Calculated properties

Calculations on orthorhombic Li$_3$Se$_2$TaTe$_2$ in Cmm2 (+0.75% uniaxial strain parallel to [010]) with PBEsol yield a volume of 32.2 Å³ per atom.
Calculations on cubic GaOSr$_3$ in Pm-3m with PET-OMAD-S (machine-learned potential) yield a volume of 26.1 Å³ per atom.
Calculations on TiCu3 in Pmmn (-2% uniaxial strain along [010]) with r2SCAN+D3(BJ)-ATM yield a volume of 12.4 Å³ per atom.
Calculations on NaCsTe in F-43m with SevenNet-0 (machine-learned potential) yield a volume of 47.6 Å³ per atom.
Calculations on BaBi2O6 in P-31m with PBEsol+D3(BJ) yield a volume of 17.3 Å³ per atom.
Calculations on CaMgInZn3 in I4/mmm with HSE06 yield a volume of 21.0 Å³ per atom.
With PET-OMAD-S (machine-learned potential), we obtain for RhAgCu2 in Pmm2 a volume of 13.4 Å³ per atom.
Calculations on zinc-blende beryllium monoxide ((110) plane strained biaxially by +2%) with SevenNet-0 (machine-learned potential) yield a volume of 7.2 Å³ per atom. In the lab, unstrained BeO (P63mc) shows a volume of 6.90 Å³/atom (diffraction).
With PBEsol, we obtain for hexagonal zirconium(II) oxide in P-62m (+0.8% uniaxial strain parallel to [1-100]) a volume of 12.6 Å³ per atom. In experiments on unstrained ZrO (Fm-3m), the volume is 12.33 Å³/atom (diffraction).
With PBEsol, we obtain for YNbSe4 in C2/c (-1% biaxial strain in the (010) plane) a volume of 23.6 Å³ per atom.
Calculations on CsO4I in I41/amd with SG4 yield a volume of 23.0 Å³ per atom. Experimentally, CsO4I (Pnma) has a volume of 21.20 Å³/atom (diffraction).
Calculations on tetragonal PbSe$_2$ (lead diselenide) in I4/mcm with LC-ωPBE yield a volume of 26.3 Å³ per atom.
With optPBE-vdW, we obtain for monoclinic Mo$_6$TiV$_4$Zr in C2/m a volume of 15.5 Å³ per atom.
Calculations on triclinic AlGaPd$_2$Te$_8$ in P-1 with PET-OMat-S (machine-learned potential) yield a volume of 26.3 Å³ per atom.
With TM, we obtain for CsCl-type InPd a volume of 17.2 Å³ per atom.
With SCAN, we obtain for tetragonal HfInSe in P4/nmm a volume of 21.0 Å³ per atom.
Calculations on cubic Ag$_2$CaLa in Fm-3m with BLYP yield a volume of 28.3 Å³ per atom.
With HSE06, we obtain for Ti2TaGeSi5 in C2 a volume of 14.3 Å³ per atom.
Calculations on tetragonal BrCl$_4$IRb$_2$Se in I4mm with PBEsol yield a volume of 30.7 Å³ per atom.
Calculations on tetragonal BiTi$_2$V in P4/mmm with SevenNet-l3i5 (machine-learned potential) (remark: doubtful: it relaxed to a cell whose proportions differ from the given one's by over 8%) yield a volume of 17.9 Å³ per atom.
With PET-MAD-S 1.6 (machine-learned potential), we obtain for trigonal CaP$_2$Zn$_2$ in P-3m1 (+4.5% uniaxial strain parallel to [11-20]) a volume of 19.5 Å³ per atom. When unstrained CaP2Zn2 (P-3m1) is measured, the volume is 19.31 Å³/atom (diffraction).
With OFR2, we obtain for orthorhombic NRu$_2$ in Pnnm a volume of 11.4 Å³ per atom.
With MACE-MPA-0 (machine-learned potential), we obtain for monoclinic CdMg$_2$Se$_4$Zn in Cm a volume of 27.1 Å³ per atom.
With HSE06, we obtain for cubic AlNbO$_6$Pb$_2$ in Fm-3m a volume of 12.0 Å³ per atom.